Calculated properties

## BeLa₂O₄ in No. 14
HSEsol results
calculated band gap: 5.51 eV

## BCuSe₂ in No. 33
hybrid DFT (HSE06) results
calculated band gap: 2.67 eV

## Sr3Cr2O5 in Immm
DFT (r2SCAN) results
calculated band gap: 0.78 eV

## As₅CuFe₄Nb₂Ti₃ in No. 119
hybrid DFT (HSE06) results
calculated band gap: 0.40 eV

## ordered Cd₀.₅Zn₀.₅P₂ in No. 76
HSEsol results
calculated band gap: 2.07 eV

## C₃Cl₂Hf₄ in No. 164
DFT (r2SCAN) results
calculated band gap: 0.00 eV

## CaN₂Sn in No. 227
hybrid DFT (HSE06) results
calculated band gap: 2.74 eV
measured: CaN2Sn (R-3m): band gap 2.3 eV (UV-vis diffuse reflectance)

## F₈SSi in No. 1
r2SCAN+rVV10 results
calculated band gap: 5.42 eV